First-principles data

| compound | space group | functional | remark | result | experiment |
|---|---|---|---|---|---|
| Ba2ZnWO6 | R-3m | r²SCAN+rVV10 | - | formation energy -2.7 eV per atom | - |
| Sc2Hf5NbN8 | P-3m1 | DFT-r2SCAN | - | shear modulus 190 GPa; Young's modulus 461 GPa | - |
| ordered Cd0.2Zn0.8S | P3m1 | DFT-HSE06 | - | calculated band gap 2.6 eV | Cd0.2Zn0.8S (alloy, F-43m): band gap 3.25 eV (film, 190 nm, optical absorption) |
| Cu3Au-type Ni3Pt | - | DFT-r2SCAN | - | mean energy of a set of vacancies 1.36 eV | - |
| Y4PoTe5 | Cm | r²SCAN+rVV10 | - | formation energy -1.6 eV per atom | - |
| Mn5Rh4Au4Sn | Pmmn | DFT-r2SCAN | the magnetic order is undecided | largest atomic moment 4.10 μB; magnetisation 1.22 T; size of the spin polarisation at Fermi level 2 % | - |
| chalcopyrite CuAlS2 | - | the study of doping limits (r²SCAN, against HSE06's band edges) | - | p-type doping limit above the valence-band top -0.28 eV; n-type doping limit below the conduction-band bottom 1.48 eV | - |
| CoMnScSbO6 | R3 | DFT-HSE06 | - | calculated band gap 3.2 eV | - |